* trigonal potassium titanium tantalum oxide (K3TiTa2O9) (P-3m1, trigonal), neutral Ta vacancy (VTa), 30-atom supercell: r2SCAN+rVV10 (remark: doubtful: the cell, or its vacuum, may be too small for this result) density of states within about 0.4 eV of the Fermi level 0.355 states/eV per atom
* trigonal ordered W0.5Mo0.5S0.5Te1.5 (P3m1, trigonal): HSE06 theoretical widest gap near the Fermi level 0.245 eV, theoretical gap between filled and empty levels 0.245 eV
* La5Cu4Zn (P4/mmm), (101) surface, 3.5 Å film: r2SCAN mean distance to the nearest neighbour 2.729 Å, distance between the film's outermost nuclei 4.010 Å, shortest distance between two atoms 2.424 Å
* tetragonal intermetallic AgCu3 (1 1 0) (P4/mmm, tetragonal), 9.5 Å slab: HSE03 (remark: doubtful: it includes the strain energy of another functional's geometry) surface energy 1.1 J/m²
* trigonal GaAl2N2As (P3m1, trigonal), substitutional Hg on the Al site (HgAl) (site 3 of 4), 1 out of 16: r2SCAN+D4 (remark: doubtful) substitution energy 3.5 eV
* triclinic intermetallic W2Mo13 (1 1 0) (P-1, triclinic), 8.4 Å slab: r2SCAN (remark: doubtful: a label or description may not fit the structure that was computed) work function 3.7 eV
* Fe3RuCoNi2 (Amm2): PET-OMat-S (machine-learned potential) energy of formation 0.1 eV per atom
* tetragonal niobium aluminum boride (Nb4AlB) (P4/mcc, tetragonal), (1 0 1) facet, 3.9 Å slab: r2SCAN surface energy 2.5 J/m²
* KOsF6 (R-3): BEEF-vdW largest spin moment on one atom 2.224 μB
* MgCd5Se4Te2 (P3m1), Cl substituting for Se (site 3 of 4), 1 in 12: PBEsol substitution energy 0.4 eV
* triclinic Sn3SbBi3 (P-1, triclinic): vdW-DF-cx density of states within about 0.4 eV of the Fermi level 0.556 states/eV per atom
* intermetallic TaPt2, (001)-oriented film, ~8 Å slab cut parallel to the {11-20} planes of the hexagonal parent structure: PBEsol theoretical band gap 0.0 eV
* rhombohedral Sn2Si6C7Ge (R3m, rhombohedral), neutral C vacancy (VC) (site 6 of 7), 48-atom supercell: PBEsol density of states within about 0.4 eV of the Fermi level 0.152 states/eV per atom
* L10 CoNi (P4/mmm), neutral Co-on-Ni antisite, 32-atom cell: N12 density of states within about 0.4 eV of the Fermi level 1.220 states/eV per atom, spin polarisation near the Fermi level -67.76 %, net spin moment of the cell 35.66 μB, largest spin moment on one atom 1.590 μB
* hcp Ni, substitutional Au (AuNi), 1 out of 36: r2SCAN-L (remark: doubtful: it includes the strain energy of another functional's geometry) substitution energy 0.8 eV
* monoclinic NbSeBr3 (P2/c, monoclinic), neutral Nb vacancy (VNb), 40-atom supercell: r2SCAN+D3(BJ) mean outward shift of the defect site's first shell of neighbours -0.046 Å, largest shift of a host atom 0.802 Å
* trigonal gallium aluminum nitride (GaAl5N6) (P3m1, trigonal), neutral N vacancy (VN) (site 6 of 6), 48-atom supercell: HSE06 (remark: doubtful) theoretical widest gap near the Fermi level 2.886 eV, net spin moment of the cell 0.500 μB, largest spin moment on one atom 0.039 μB
* cubic palladium thallium fluoride (PdTl2F6) (Fm-3m, cubic), substitutional In on the Tl site (InTl), 1 out of 8: PBEsol substitution energy 0.5 eV
* rhombohedral ordered Cd0.5Zn0.5S0.75Se0.25 (11-20) (R3m, rhombohedral), 6.0 Å slab: PBEsol theoretical smallest direct gap 1.868 eV
* monoclinic ordered In0.5Ga0.5S (Cm, monoclinic): PET-OMat-S+D3(BJ) (machine-learned potential) (remark: doubtful: it relaxed to a cell whose proportions differ from the given one's by over 8%) bulk modulus 31 GPa
* monoclinic ordered ZrTe0.25S0.25Se1.5 (Pm, monoclinic): PET-OMAD-S+D3(BJ) (machine-learned potential) shear modulus (Hill average) 25.59 GPa, Young's modulus (Hill average) 63.73 GPa, highest zone-centre vibration of the computed cell 314.7 cm⁻¹, energy of mixing from Zr2SSe3 and Zr2TeSe3 in the Pmn21 structure -0.239 meV/atom, Poisson's ratio (Hill average) 0.245
* monoclinic Pb2SeO4F2 (C2/c, monoclinic), substitutional P on the O site (PO) (site 1 of 2), 1 out of 16: r2SCAN+rVV10 net spin moment of the cell 1 μB, largest spin moment on one atom 0.452 μB
* intermetallic Mg3In2Ga, (010)-oriented film, ~14 Å thick ({110} of the parent tetragonal lattice), outermost Ga replaced by Al: r2SCAN work function 3.9 eV
* orthorhombic barium germanide (Ba3Ge4) (Immm, orthorhombic), (1 0 0) facet, 10.6 Å slab: r2SCAN density of states within about 0.2 eV of the Fermi level 0.365 states/eV per atom
* MgCuP (P63mc), (11-20) surface, 5.9 Å film: PBEsol (remark: doubtful: the cells may differ in a second way, such as a distortion that only some of them made, so their differences needn't come from the stated change) electron affinity 3.6 eV
* tetragonal intermetallic LaY4Au5 (1 1 0) (P4/mmm, tetragonal), 7.5 Å slab: HISS density of states within about 0.2 eV of the Fermi level 0.624 states/eV per atom
* tetragonal vanadium sulfide (V5S4) (I4/m, tetragonal), substitutional Sb on the vanadium site (Sb_V) (12-fold site), 1 out of 15: r2SCAN density of states within about 0.4 eV of the Fermi level 0.713 states/eV per atom
* orthorhombic ordered Sn0.5Ge0.5O2 (Cmmm, orthorhombic), substitutional As on the O site (AsO) (next to 2 Ge and 1 Sn), 1 out of 16: LDA (remark: doubtful: it includes the strain energy of another functional's geometry) substitution energy 7.1 eV
* orthorhombic Mg2SiO4 (Cmc2_1, orthorhombic), substitutional Bi on the Mg site (BiMg) (4-fold site), 1 out of 20: r2SCAN-L net spin moment of the cell 1 μB, largest spin moment on one atom 0.167 μB
* monoclinic ordered Cd0.5Zn0.5S0.5Se0.5 (Pm, monoclinic), neutral interstitial Zn (Zn_i), 32-atom supercell: DD-RSH-CAM (remark: doubtful) theoretical widest gap near the Fermi level 0.883 eV [observed: Cd0.5Zn0.5S0.5Se0.5 (wurtzite, P63mc): band gap 2.43 eV (film, 300 K, optical transmission)]
* In2CuAu3Sn3 (P3m1), (11-20) surface, 4.6 Å film: PBEsol work function 4.4 eV
* rhombohedral ordered Ta0.25Nb0.75W0.75Mo0.25 (R3m, rhombohedral), neutral Nb vacancy (VNb) (next to 3 Mo, 6 Nb, 1 Ta and 4 W), 32-atom supercell: r2SCAN mean outward shift of the defect site's first shell of neighbours -0.033 Å, largest shift of a host atom 0.122 Å